{"formula": "BaSrPtI", "sg": "P21/m", "xc": "PET-MAD-S 1.6 (machine-learned potential)", "atomic volume [Å³/atom]": 35}
{"formula": "tin monoxide (SnO)", "sg": "Pmn21, #31", "case": "-1% biaxial strain parallel to (001)", "xc": "rVV10", "atomic volume [Å³/atom]": 20, "experimental value": "unstrained SnO (P4/nmm): volume = 18.13 Å³/atom (296 K, diffraction)"}
{"formula": "CoMn", "sg": "Pm-3m", "xc": "GGA-PBEsol", "atomic volume [Å³/atom]": 11}
{"formula": "SrAg5", "sg": "F-43m", "xc": "PET-OMat-S (machine-learned potential)", "atomic volume [Å³/atom]": 21, "experimental value": "SrAg5 (P6/mmm): volume = 21.29 Å³/atom (diffraction)"}